{"formula": "cubic indium(III) phosphide", "sg": "F-43m", "xc": "TPSS", "mean atomic volume [Å^3/atom]": 26.3, "experiment": "volume = 25.03 Å³/atom (diffraction)"}
{"formula": "Zr2PdAl3", "sg": "R-3m", "xc": "EAM (force field)", "remark": "doubtful: it relaxed to a cell whose proportions differ from the given one's by over 8%; without LO-TO splitting", "highest phonon wavenumber at q = 0 (without LO–TO splitting) [1/cm]": 388}
{"formula": "Be4ZrTi", "sg": "Immm", "xc": "DFT (PBEsol)", "E_f [eV/atom]": -0.13}
{"formula": "HfTiPd2W2", "sg": "Imm2", "case": "+0.75% uniaxial strain along [010]", "xc": "r2SCAN meta-GGA", "mean atomic volume [Å^3/atom]": 17.1}